First-principles data

[r2SCAN+SOC] cubic Sn4Ir4Ca3 (I-43m) (remark: doubtful: it includes the strain energy of another functional's geometry): formation energy per atom = -0.54 eV per atom
[GGA-PBEsol] Cu2ZnAlTe4 (I-42m): density of electronic states g(E) within roughly 0.4 eV on either side of the Fermi level = 0.432 states/eV per atom
[r²SCAN] monoclinic TlKS (P21/m) (remark: doubtful): conduction-band effective mass = 0.43 mₑ
[r²SCAN] rhombohedral RhSrF6 (11-20) surface (R-3m), slab thickness = 10.8 Å (remark: doubtful: the smearing may have much effect on the result): maximum local spin moment = 0.666 Bohr magnetons
[GGA-PBEsol] orthorhombic InAu5Pd6 (Immm), neutral palladium vacancy (V_Pd) (next to 7 Au, 1 In and 4 Pd), 36-atom supercell, elemental reference states: E_f = 1.13 eV
[GGA-PBEsol] tetragonal americium oxychloride (P4/nmm), neutral interstitial lithium atom (Li_i), supercell size: 24 atoms: displacement d_max of the most displaced host atom = 0.077 angstrom
[r2SCAN+D3(BJ)] O1-NiO2 (P-3m1), Cd substituting for Ni, 16.7% Cd: calculated widest band gap in the vicinity of the Fermi level = 0.470 eV, calculated occupied-unoccupied gap = 0.470 eV
[HSE] rhombohedral Zn2Cd2KAs3 (11-20) surface (R-3m), slab thickness = 4.2 Å: valence band maximum below the vacuum level = 4.41 eV
[HSE] tetragonal Rh2RuTa (P4/mmm), neutral antisite ruthenium on the tantalum sublattice (Ru_Ta), 32-atom supercell, elemental reference states (remark: doubtful: it includes the strain energy of another functional's geometry): E_f = 3.25 eV
[HSE] tetragonal Zn2Rh4HfSi (P4/mmm), germanium substituting for silicon (Ge_Si), sublattice concentration 1/4: ΔE_sub = 0.58 eV
[HSE12] Ge5Si (P21), (100) surface, 11.8 Å film, hydrogen-capped: electron affinity χ = 3.52 eV
[HSE] rocksalt gallium telluride (0 0 1) surface, slab thickness = 11.6 Å: workfunction = 4.59 eV
[LDA] Ti3Cu2Ga (P4/mmm), (110) surface, 5.9 Å film (remark: doubtful: it includes the strain energy of another functional's geometry): surface energy = 2.03 J m-2
[MACE-MPA-0 (machine-learned potential)] monoclinic IrLa2Ca2 (P2/m), silver substituting for iridium (Ag_Ir), sublattice concentration 1/6: ΔE_sub = 1.76 eV
[r2SCAN+SOC] orthorhombic BiIn3Cu4 (Pmm2): density of electronic states g(E) within roughly 0.4 eV on either side of the Fermi level = 0.365 states/eV per atom
[r²SCAN] orthorhombic PbBa2F6 (0 0 1) surface (Immm), slab thickness = 19.2 Å: surface energy = 0.51 J m-2
[HSE03] tetragonal Al5AgTi2 (P4/mmm), mercury substituting for aluminum (Hg_Al) (next to 8 Al and 4 Ti), sublattice concentration 1/20: density of electronic states g(E) within roughly 0.4 eV on either side of the Fermi level = 0.333 states/eV per atom
[GGA-PBEsol] orthorhombic CoNbAs (Pnma), neutral niobium vacancy (V_Nb), 24-atom supercell, elemental reference states: E_f = 1.06 eV
[GGA-PBEsol] tetragonal ZnAuMg2Ba (1 0 0) surface (I4mm), slab thickness = 9.0 Å: calculated band gap = 0.00 eV
[LDA] rhombohedral Zn2CdMgTe4 (11-20) surface (R3m), slab thickness = 11.0 Å (remark: doubtful: it includes the strain energy of another functional's geometry): surface energy = 0.43 J m-2
[LDA] tetragonal V3Si2 (1 0 0) surface (P4/mbm), slab thickness = 9.5 Å: density of electronic states g(E) within roughly 0.2 eV on either side of the Fermi level = 0.856 states/eV per atom
[r2SCAN+rVV10] hexagonal Cu3La2Si (P63/mmc): volume = 18.1 Å3/atom
[r²SCAN] rhombohedral ScSbNi2O6 (R3): unit-cell parameter a = 5.163 angstrom, c = 14.06 angstrom [experiment: a = 5.163, c = 14.008 Å (powder, 20 K, synchrotron X-ray diffraction)]
[HSE] tetragonal PdBaN (P42/mmc), carbon substituting for nitrogen (C_N), sublattice concentration 1/8 (remark: doubtful: it includes the strain energy of another functional's geometry): ΔE_sub = 1.22 eV
[GGA-PBEsol] tetragonal CuAg2PS4 (1 0 0) surface (I-4), slab thickness = 5.5 Å: valence band maximum below the vacuum level = 5.46 eV
[MACE-MPA-0 (machine-learned potential)] orthorhombic IrRu2W (Cmcm): formation energy per atom = -0.23 eV per atom
[GGA-PBEsol] tetragonal Al4Ni5Sc (P4/mmm), manganese substituting for nickel (Mn_Ni) (14-fold site), sublattice concentration 1/20: ΔE_sub = 0.96 eV
[SevenNet-0 (machine-learned potential)] YAP (yttrium orthoaluminate): Hill shear modulus = 98.62 GPa, E_VRH = 251.4 GPa, Hill-averaged Poisson ratio = 0.275, longitudinal wave velocity of the polycrystalline aggregate = 7.820 km/s, isotropic aggregate VS = 4.359 km/s, Debye temperature from elastic wave velocities = 660.1 K [experiment: longitudinal speed of sound 8.12 km/s (perovskite structure, polycrystal), transverse speed of sound 4.57 km/s (perovskite structure, polycrystal)]
[HSE] trigonal PbFe2Ba3O9 (P-3m1): net spin moment = 0.53 μ_B/atom
[r2SCAN+rVV10] NiCu2 (P-3m1), neutral Cu-on-Ni antisite, 27-atom cell (remark: doubtful): net μ_spin per cell = 2.782 Bohr magnetons
[r²SCAN] cubic CrV (Fd-3m): density of electronic states g(E) within roughly 0.2 eV on either side of the Fermi level = 0.952 states/eV per atom, Fermi velocity averaged over the Fermi surface = 4.457 10⁵ m/s
[LDA] monoclinic Cd4Se2STe (Cm) (remark: doubtful: the gap is so narrow that the bands may be crossed or inverted): calculated band gap = 0.08 eV